{"compound": "ScNiCeSe3", "space_group": "Cmcm", "method": "r2SCAN", "on-site magnetic moment m_Ce [μ_B]": 1.04, "on-site magnetic moment m_Ni [μ_B]": -0.08}
{"compound": "IrNi14Co", "space_group": "Amm2", "method": "r2SCAN", "on-site magnetic moment m_Co [μ_B]": 2.03, "on-site magnetic moment m_Ir [μ_B]": 0.68}
{"compound": "CuNa6F8", "space_group": "I4/mmm", "method": "r2SCAN", "on-site magnetic moment m_Cu [μ_B]": 0.78}
{"compound": "Ba3U2NpO9", "space_group": "P-3m1", "method": "r²SCAN+U", "on-site magnetic moment m_U [μ_B]": 1.63, "on-site magnetic moment m_Np [μ_B]": 2.59}
{"compound": "PuLiCs2Cl6", "space_group": "Fm-3m", "method": "r²SCAN+rVV10", "on-site magnetic moment m_Pu [μ_B]": 4.66}
{"compound": "MnZn2CuSe4", "space_group": "I-42m", "method": "r2SCAN", "on-site magnetic moment m_Cu [μ_B]": -0.22, "on-site magnetic moment m_Mn [μ_B]": 4.08, "on-site magnetic moment m_Se [μ_B]": -0.06}
{"compound": "AuPd4Ni", "space_group": "Pmmm", "method": "r2SCAN", "on-site magnetic moment m_Ni [μ_B]": 1.21, "on-site magnetic moment m_Au [μ_B]": 0.03}
{"compound": "FeCrV4O12", "space_group": "C2", "method": "r²SCAN+U", "on-site magnetic moment m_Fe [μ_B]": 3.97, "on-site magnetic moment m_Cr [μ_B]": -2.36}
{"compound": "YLaGe2", "space_group": "Amm2", "method": "r2SCAN", "on-site magnetic moment m_La [μ_B]": 0.03, "on-site magnetic moment m_Y [μ_B]": 0.05}
{"compound": "CoNi", "space_group": "P-3m1", "method": "r2SCAN", "on-site magnetic moment m_Co [μ_B]": 1.92, "on-site magnetic moment m_Ni [μ_B]": 0.80, "experimental value": "CoNi (alloy, Fm-3m): ordered moment = 0.65 μB (for Ni, neutron diffuse scattering); CoNi (Fm-3m): ordered moment = 1.8 μB (for Co, neutron diffraction)"}
{"compound": "InPd9Fe2", "space_group": "P4/mmm", "method": "r2SCAN", "on-site magnetic moment m_Fe [μ_B]": 3.55}
{"compound": "U2ScLi3Se6", "space_group": "C2/m", "method": "r2SCAN", "on-site magnetic moment m_Sc [μ_B]": 0.13, "on-site magnetic moment m_U [μ_B]": 2.60}
{"compound": "USrRbBr6", "space_group": "P-31c", "method": "r²SCAN+U", "on-site magnetic moment m_U [μ_B]": 2.79}
{"compound": "PtFe3O", "space_group": "Pm-3m", "method": "r2SCAN", "on-site magnetic moment m_Fe [μ_B]": 3.05, "on-site magnetic moment m_Pt [μ_B]": 0.46, "on-site magnetic moment m_O [μ_B]": 0.20}
{"compound": "ZnNiCrO9P2", "space_group": "Pnma", "method": "r²SCAN+U", "on-site magnetic moment m_Ni [μ_B]": 1.71, "on-site magnetic moment m_Cr [μ_B]": -1.64}
{"compound": "SnRhCoZr", "space_group": "F-43m", "method": "r2SCAN", "on-site magnetic moment m_Co [μ_B]": 1.68, "on-site magnetic moment m_Rh [μ_B]": 0.39, "on-site magnetic moment m_Sn [μ_B]": 0.03}